{"compound": "C₂Cl₄N₃P", "space_group": "Cmcm", "system": "+0.5% biaxial strain in the (001) plane", "method": "HSE06+D3", "mean atomic volume [Å^3/atom]": 20.8}
{"compound": "Cd₃Zn₃Se₅Te", "space_group": "C2/m", "method": "GGA-PBEsol", "mean atomic volume [Å^3/atom]": 21.8}
{"compound": "CdMg₂CaTe₃Se", "space_group": "Fmm2", "method": "HSE", "mean atomic volume [Å^3/atom]": 27.1}
{"compound": "C₂₆H₈Br₂F₁₄N₂O₄", "space_group": "P1̄", "system": "at 0.5 GPa", "experiment": "C26H8Br2F14N2O4 (P-1) at ambient pressure: volume = 11.57 Å³/atom (100 K, diffraction)", "method": "r2SCAN+D3(BJ)", "mean atomic volume [Å^3/atom]": 10.9}